Simulation summary

AlIn4GaTe6, 2D form
functional: DFT (PBEsol)
remark: doubtful
electron affinity: 4.04 eV

tetragonal TiH2
functional: DFT (PBE)
bulk modulus: 140 GPa
measured: bulk modulus = 142 GPa (powder, synchrotron X-ray diffraction to 90 GPa)

K2PbCuCl6 in Fm-3m, under an applied pressure of 0.5 GPa
functional: PBE+D3(BJ)
remark: doubtful
density of states within about 0.2 eV of the Fermi level: 0.177 states/eV per atom

SnO2 in P4_12_12, under an applied pressure of 6 GPa
functional: DFT (PBEsol)
enthalpy relative to the P6222 structure: -839.8 meV/atom

GdScTe2 in R-3m, uniaxial [1-100] strain of -0.8%
functional: PET-OMat-S (machine-learned potential)
volume: 28.0 Å³/atom

hexagonal-diamond Ge
functional: DFT (PBEsol)
remark: doubtful
shear modulus (Hill average): 46.25 GPa
Young's modulus (Hill average): 112.9 GPa
elastic constant C11: 141.4 GPa
elastic constant C12: 39.65 GPa
elastic constant C13: 25.57 GPa
elastic constant C33: 142.7 GPa
measured: Ge (Fd-3m): shear modulus = 54.8 GPa, Young's modulus = 130 GPa

Sb3AsSe3 in R3m, uniaxial [1-100] strain of -1.2%
functional: r²SCAN+rVV10
remark: doubtful
electron effective mass: 1.88 m_e

VMoN2 in R-3m, in the ZrMoN2 lattice
functional: DFT (PBE)
magnetic moment: 0.36 μB/atom

SnSiGe2 in R3m, +3% biaxial strain parallel to (0001)
functional: DFT (PBE)
strain normal to the (0001) plane: -1.136 %

cubic Sr2NiMoO6
functional: PET-OMat-S (machine-learned potential)
volume: 12.6 Å³/atom
measured: Sr2NiMoO6 (I4/m): volume = 12.16 Å³/atom (diffraction)

Ga6N5P in P3m1
functional: PET-OMat-S (machine-learned potential)
lowest optical phonon at the zone centre (negative if imaginary): 60.97 cm⁻¹

Ag2Hg in P6/mmm
functional: r2SCAN meta-GGA
formation energy: 0.11 eV/atom

GaAl2As3 in P3m1
functional: RPBE
shear modulus (Hill average): 39.24 GPa
Young's modulus (Hill average): 97.12 GPa

rock-salt SrO in Fm-3m
functional: DFT (PBEsol)
mean electronic relative permittivity: 3.886
long-wavelength refractive index (mean over directions): 1.971
birefringence (extraordinary less ordinary index): 0.000
measured: electronic permittivity = 3.31 (square of refractive index, labelled sodium D line), refractive index = 1.87 (at 589.3 nm, 293 K)

Pb2ZrTiO6 in P4mm
functional: DFT (PBE)
calculated smallest direct gap: 2.178 eV

Ta2NbN3 in R32
functional: r2SCAN meta-GGA
bulk modulus: 351 GPa